First-principles data

With r2SCAN+U, we obtain for Cu3WO6 (copper tungsten oxide) (space group #205) a K_0 of 134 GPa.
With DFT (r2SCAN), we obtain for Li2PdH3 (lithium palladium hydride) (space group #12) a K_0 of 53 GPa.
Calculations on Ti2NbWC4 (space group P2/m) with DFT (r2SCAN) yield a K_0 of 305 GPa.
With r2SCAN+rVV10, we obtain for MgGe3Se6 (space group #146) a K_0 of 34 GPa.
With DFT (r2SCAN), we obtain for Pd2ZrS4 (palladium zirconium sulfide) (space group #88) a K_0 of 118 GPa.
Calculations on SrPbCu4O4 (strontium lead copper oxide) (space group #2) with r2SCAN+U yield a K_0 of 62 GPa.
In the lab, CuAlO2 (R-3m) shows a bulk modulus of 200 GPa (high-pressure X-ray diffraction). With DFT (r2SCAN), we obtain for CuAlO2 (space group I-4m2) a K_0 of 133 GPa.
With DFT (r2SCAN), we obtain for CdSi7P2 (space group #119) a K_0 of 90 GPa.